{"compound": "ordered KI₀.₂₅Cl₁.₇₅", "space_group": "#1", "method": "DFT-PBEsol", "remark": "doubtful", "reciprocal of the direction-averaged inverse hole effective mass [m_e]": 0.806}
{"compound": "CeNI", "space_group": "#129", "method": "vdW-DF2", "wavenumber of the lowest-lying optical phonon at the Brillouin zone centre (negative if imaginary) [cm-1]": 48.36}
{"compound": "CaAlGa₃O₇", "space_group": "#1", "method": "SevenNet-0 (machine-learned potential)", "bulk modulus [GPa]": 102}
{"compound": "HgGeF₆", "space_group": "#148", "method": "hybrid DFT (HSE06)", "theoretical minimum direct energy gap [eV]": 4.898}
{"compound": "CoPt₂Pd", "space_group": "#123", "method": "DFT-PBEsol", "bulk modulus [GPa]": 249}
{"compound": "Cd₂AgInS₄", "space_group": "#8", "method": "DFT (r2SCAN)", "crystallographic density D_x [g/cc]": 4.769, "average distance from each atom to its closest neighbor [angstrom]": 2.489, "unit-cell parameter a [angstrom]": 15.14, "b-axis length [angstrom]": 4.132, "c-axis lattice parameter [angstrom]": 7.196, "∠(a, c) of the conventional cell [degrees]": 117.1}
{"compound": "Ca₂AuAs", "space_group": "#225", "method": "DFT-PBEsol", "remark": "without LO-TO splitting", "highest-frequency Γ mode without LO–TO splitting [cm-1]": 195}
{"compound": "LiIrTe₂", "space_group": "#164", "system": "applied [112̄0]–[11̄00] shear of +2.25%", "method": "DFT (r2SCAN)", "energy relative to the unstrained structure [meV atom⁻¹]": 1.863, "σ_shear [GPa]": 1.204}
{"compound": "orthorhombic yttrium monoaluminate", "system": "at p = 3 GPa", "method": "DFT (LDA)", "average volume per atom [Å3/atom]": 10, "expt.": "YAlO3 (P63/mmc) at ambient pressure: volume = 12.34 Å³/atom (diffraction)"}
{"compound": "Mg2Sc2MoWO8", "space_group": "C2/m", "method": "DFT (r2SCAN)", "remark": "not the ground state", "average volume per atom [Å3/atom]": 12}
{"compound": "InAl2NP2", "space_group": "I-4m2", "system": "-4.5% uniaxial strain along [001]", "method": "DFT (r2SCAN)", "average volume per atom [Å3/atom]": 17}
{"compound": "Lu₃CuO₆", "space_group": "#2", "method": "hybrid DFT (HSE06)", "wavenumber of the lowest-lying optical phonon at the Brillouin zone centre (negative if imaginary) [cm-1]": 88.27}
{"compound": "Zn₂SnSe₄", "space_group": "#82", "system": "at p = 6 GPa", "method": "DFT (r2SCAN)", "unit-cell parameter a [angstrom]": 5.428, "c-axis lattice parameter [angstrom]": 10.87, "crystallographic density D_x [g/cc]": 5.863, "average distance from each atom to its closest neighbor [angstrom]": 2.425, "shortest Sn–neighbor distance in the first coordination shell [angstrom]": 2.511, "longest Sn bond length in the first coordination shell [angstrom]": 2.511}
{"compound": "Ti₂MoGe₂", "space_group": "#12", "method": "r2SCAN+SOC", "formation energy [eV/atom]": -0.2}
{"compound": "W₃RuCN", "space_group": "#5", "method": "r2SCAN+SOC", "theoretical energy gap [eV]": 0.0}
{"compound": "CaMgAgLa", "space_group": "#44", "method": "DFT (r2SCAN)", "average volume per atom [Å3/atom]": 29}